Computed values

In4ScAlN6 [No. 8] by MACE-MPA-0 (machine-learned potential) -> volume 14.8 Å³ per atom
Be2Cd2HgTe5 [R3m] by PET-OMAD-S (machine-learned potential) -> volume 29.3 Å³ per atom
In2PSb [R3m] by PBE -> volume 31.2 Å³ per atom
WMoSi4 [Cmmm] by PET-OMat-S (machine-learned potential) -> volume 13.6 Å³ per atom
rock-salt sodium chloride [No. 225] by MACE-MPA-0 (machine-learned potential) -> volume 23.3 Å³ per atom [observed: volume 22.19 Å³/atom (diffraction)]
LiAgTa2O6 [No. 155] by PBEsol -> volume 11.4 Å³ per atom
bcc indium by PBE -> volume 27.7 Å³ per atom [observed: In (I4/mmm): volume 26.02 Å³/atom (diffraction)]
SrCaSi [No. 62] by PBEsol -> volume 29.4 Å³ per atom [observed: volume 30.63 Å³/atom (diffraction)]